Calculated properties

* orthorhombic AgVOSe in Pmm2, No. 25: DFT (PBEsol) DOS within ~0.4 eV of EF 0.531 states/eV per atom, near-EF spin polarization 53.84 %, maximum spin magnetic moment on a single atom 1.743 μ_B
* rhombohedral GeBi2Te4 in R3m, No. 160, nanosheet, 1 layer thick: DFT (PBE) (remark: doubtful) IP 5.2 eV
* CdZnO2 in Cm, neutral Cd vacancy, under +3% of biaxial strain in the (10-10) plane (on the ordered crystal's own axes), 36-atom cell, from the pure elements: DFT (LDA) (remark: doubtful: it includes the strain energy of another functional's geometry) formation enthalpy 5.4 eV
* monoclinic SnSiO4 in C2, No. 5: DFT (r2SCAN) CBM effective mass 0.61 m₀
* cubic molybdenum in Im-3m, No. 229, (1 1 0) facet, 11.2 Å slab: DFT (PBE) surface energy γ 2.8 J/m^2; vs expt.: Mo (Im-3m): mean surface energy 1.96 J/m² (at melting point)
* hexagonal Ta2NbP3 in P-62m, No. 189, (10-10) facet, 9.9 Å slab: PET-OMat-S (machine-learned potential) surface energy γ 2.4 J/m^2
* trigonal InGa2N3 in P3m1, No. 156, Ga-site Ge (site 4 of 4), 25% Ge substitution: HSEsol (remark: doubtful) net spin magnetisation per cell 0.120 μ_B, maximum spin magnetic moment on a single atom 0.060 μ_B
* tetragonal HfTi2N3 in I4/mmm, No. 139, neutral missing N atom (next to 1 Hf and 5 Ti), 30 atoms per supercell, pure elements as reference: SevenNet-0 (machine-learned potential) formation enthalpy 2.9 eV
* rhombohedral LiYNCl in R3m, No. 160, (11-20) facet, 7.0 Å slab: HSE06@PBE calculated E_gap 2.9 eV
* trigonal GaInAsSb in P3m1, No. 156, neutral In-on-Sb antisite defect (next to 3 Ga and 1 In), 36 atoms per supercell, pure elements as reference: MACE-MPA-0 (machine-learned potential) formation enthalpy 0.9 eV
* cubic Y4Ni3PtSb4 in P-43m, No. 215: DFT (PBE) ρ_calc 7.566 g/cm^3, average nearest-neighbor distance 2.777 angstrom, a-axis lattice constant 6.435 angstrom, avg. distance from Ni to its 8 NNs 2.772 angstrom, avg. distance from Pt to its 8 NNs 2.831 angstrom
* Sn2Si3C4Ge in P3m1, (11-20) surface, 5.2 Å film: revPBE (remark: doubtful: it includes the strain energy of another functional's geometry) surface energy γ 1.1 J/m^2
* trigonal InGa3TeSe3 in P3m1, No. 156, Te-site Bi, 1-in-4 replacement: DFT (LDA) (remark: doubtful) net spin magnetisation per cell 0.430 μ_B, maximum spin magnetic moment on a single atom 0.086 μ_B
* orthorhombic TaNbW2S8 in Imm2, No. 44: vdW-DF-C09 DOS within ~0.4 eV of EF 0.345 states/eV per atom
* rhombohedral Ga2NAs in R3m, No. 160, (11-20) facet, 5.4 Å slab: PBE+D3(BJ) DOS within ~0.2 eV of EF 0.404 states/eV per atom
* beta-silicon nitride: DFT (PBE) (remark: doubtful: it includes the strain energy of another functional's geometry) formation enthalpy -1.1 eV/atom; vs expt.: formation enthalpy -828 kJ/mol (powder, 298.15 K, fluorine combustion calorimetry)